Calculated properties

CoAl3 (Pm-3m) by DFT (PBEsol) -> lattice constant a 3.760 angstrom, mass per unit volume 4.369 g/cm^3, avg. NN distance r_NN 2.659 angstrom, distance from cobalt to the closest atom in its first coordination shell 2.659 angstrom, maximum distance from Co to its first-shell neighbors 2.659 angstrom
trigonal GaInN2 (P3m1) by DFT-LDA -> lattice constant a 3.324 angstrom, c-axis length 5.460 angstrom, mass per unit volume 6.755 g/cm^3, avg. NN distance r_NN 1.977 angstrom
Ti4MoN5 (R-3m) by DFT (PBE) -> lattice constant a 2.996 angstrom, c-axis length 37.39 angstrom, mass per unit volume 6.125 g/cm^3, avg. NN distance r_NN 2.122 angstrom, distance from titanium to the closest atom in its first coordination shell 2.106 angstrom, maximum distance from Ti to its first-shell neighbors 2.129 angstrom
orthorhombic Y2NiB10 (Pbam) by DFT (PBE) -> lattice constant a 5.543 angstrom, unit-cell parameter b 11.09 angstrom, c-axis length 4.146 angstrom
SnGeS3Se (P1) by r2SCAN meta-GGA -> lattice constant a 5.835 angstrom, unit-cell parameter b 5.941 angstrom, c-axis length 6.270 angstrom, mass per unit volume 3.684 g/cm^3, avg. NN distance r_NN 2.279 angstrom, distance from selenium to the closest atom in its first coordination shell 2.356 angstrom
TiFe3O6 (R3) by DFT (PBE) -> lattice constant a 5.062 angstrom, c-axis length 14.02 angstrom, mass per unit volume 4.985 g/cm^3, avg. NN distance r_NN 1.935 angstrom, distance from iron to the closest atom in its first coordination shell 1.942 angstrom, maximum distance from Fe to its first-shell neighbors 2.178 angstrom
Ga (Cmce) by DFT (PBE) -> lattice constant a 4.627 angstrom, unit-cell parameter b 7.758 angstrom, c-axis length 4.576 angstrom, mass per unit volume 5.639 g/cm^3, avg. NN distance r_NN 2.541 angstrom, shortest Ga–X distance (X any atom) 2.541 angstrom; vs measured: a = 4.523, b = 7.661, c = 4.524 Å (diffraction, on the paper's own axes), density = 5.904 g/cm³ (orthorhombic)
monoclinic Ti2SiTe6 (C2/m), (001) biaxial strain, ε = +2% by PBE+D3(BJ) -> lattice constant a 20.54 angstrom, unit-cell parameter b 3.701 angstrom, c-axis length 6.200 angstrom, mass per unit volume 6.270 g/cm^3, avg. NN distance r_NN 2.739 angstrom, distance from titanium to the closest atom in its first coordination shell 2.743 angstrom
orthorhombic Ta2WMoSi8 (Cmm2) by r2SCAN meta-GGA -> lattice constant a 4.594 angstrom, unit-cell parameter b 7.962 angstrom, c-axis length 9.159 angstrom, mass per unit volume 8.588 g/cm^3, avg. NN distance r_NN 2.630 angstrom
2H-SiC (P63mc), -0.75% biaxial strain in the (0001) plane by r2SCAN meta-GGA -> lattice constant a 3.052 angstrom, c-axis length 5.055 angstrom, mass per unit volume 3.265 g/cm^3, avg. NN distance r_NN 1.872 angstrom, distance from carbon to the closest atom in its first coordination shell 1.872 angstrom, maximum distance from C to its first-shell neighbors 1.895 angstrom; vs measured: unstrained SiC (2H wurtzite, P63mc): density = 3.2 g/cm³ (single crystal, X-ray density, X-ray diffraction); unstrained SiC (α, wurtzite, P63mc): a = 3.081, c = 5.039 Å
monoclinic Li5HfP3 (C2/c), (001) biaxial strain, ε = -2.4% by DFT (PBE) -> lattice constant a 12.99 angstrom, unit-cell parameter b 5.876 angstrom, c-axis length 8.536 angstrom, mass per unit volume 3.284 g/cm^3, avg. NN distance r_NN 2.504 angstrom, distance from lithium to the closest atom in its first coordination shell 2.472 angstrom
trigonal YScInN3 (P3m1), uniaxial strain ε = -3% along [0001] by DFT (PBEsol) -> lattice constant a 3.345 angstrom, c-axis length 7.711 angstrom, mass per unit volume 6.460 g/cm^3, avg. NN distance r_NN 2.296 angstrom, distance from scandium to the closest atom in its first coordination shell 2.241 angstrom, maximum distance from Sc to its first-shell neighbors 2.309 angstrom